## orthorhombic RuMoSr₄O₈ (space group Cmmm, No. 65)
GGA-PBE results
crystal density: 5.693 g cm⁻³
average distance from each atom to its closest neighbor: 2.125 Å
cell parameter a: 5.526 Å
b-axis lattice constant: 12.91 Å
lattice parameter c: 5.524 Å
average distance from Ru to its 6 nearest neighbors: 2.042 Å

## tetragonal CuNi₂Co (space group P4mm, No. 99)
EAM (force field) results
remark: without LO-TO splitting
highest Γ-point phonon frequency: 312 1/cm

## tetragonal Cu₃Co (1 1 0) (space group P4/mmm, No. 123), 3.5 Å thick
GGA-PBEsol results
surface energy: 1.96 J/m2

## Mg4SiGe (space group R-3m), (11-20) surface, 4.5 Å film
GGA-PBEsol results
average distance from each atom to its closest neighbor: 2.683 Å
slab thickness between the outermost nuclei: 2.276 Å
shortest interatomic distance: 2.678 Å

## cubic Sn₄Cu₃O₁₂ (space group Im3̄, No. 204), substitutional Ge on the Sn site (Ge_Sn), with 25% germanium
SCAN results
electronic DOS in a window of about ±0.4 eV centered on the Fermi energy: 0.219 states/eV per atom
spin polarisation in the vicinity of the Fermi level: 97.00 %
cell spin magnetic moment: 1 Bohr magnetons
maximum local spin moment: 0.255 Bohr magnetons

## Al7InP6As2 (space group C2)
HSEsol results
remark: doubtful: it includes the strain energy of another functional's geometry
energy of mixing ΔE_mix (reference states: In₄P₃As and Al₄P₃As, both in space group I212121): 4.632 meV/atom

## monoclinic Mo₂W₂Te₅Se₃ (space group Cm, No. 8)
PBE+D3(BJ) results
cell parameter a: 27.53 Å
b-axis lattice constant: 3.414 Å
lattice parameter c: 5.894 Å
conventional-cell β: 101.3 deg

## trigonal AlYN₂ (112̄0) (space group P3m1, No. 156), 8.6 Å thick
GGA-PBEsol results
surface energy: 0.89 J/m2

## hexagonal NbSTe (space group P6̄m2, No. 187), substitutional N on the S site (N_S), 1 out of 8
PBE+D3(BJ) results
remark: doubtful
electronic DOS in a window of about ±0.4 eV centered on the Fermi energy: 0.824 states/eV per atom

## B20 RhGe (space group P2₁3, No. 198)
optB88-vdW results
remark: doubtful
electronic DOS in a window of about ±0.4 eV centered on the Fermi energy: 0.320 states/eV per atom

## hexagonal InS (space group P6₃/mmc, No. 194), 2D sheet, layer count 1
HSE results
computed smallest direct gap: 2.914 eV
observed: bulk InS (β, orthorhombic): smallest direct gap 2.58 eV

## CdHg3S4 (space group P-43m)
Stillinger-Weber (force field) results
atomic volume: 25.1 Å³/atom

## cubic perovskite NbSrO₃ (space group Pm3̄m, No. 221)
GGA-PBEsol results
cell parameter a: 4.015 Å
crystal density: 5.863 g cm⁻³
average distance from each atom to its closest neighbor: 2.174 Å
average distance from Nb to its 6 nearest neighbors: 2.007 Å
observed: a = 4.02 Å (cubic perovskite)

## trigonal Na₃ClI₂ (112̄0) (space group P3̄m1, No. 164), 8.8 Å thick
BLYP results
electron affinity (EA): 1.83 eV

## rhombohedral AlInP₂ (112̄0) (space group R3m, No. 160), 9.9 Å thick
LDA results
surface energy: 0.87 J/m2

## W2B (space group I4/mcm)
LDA results
electronic DOS in a window of about ±0.2 eV centered on the Fermi energy: 0.577 states/eV per atom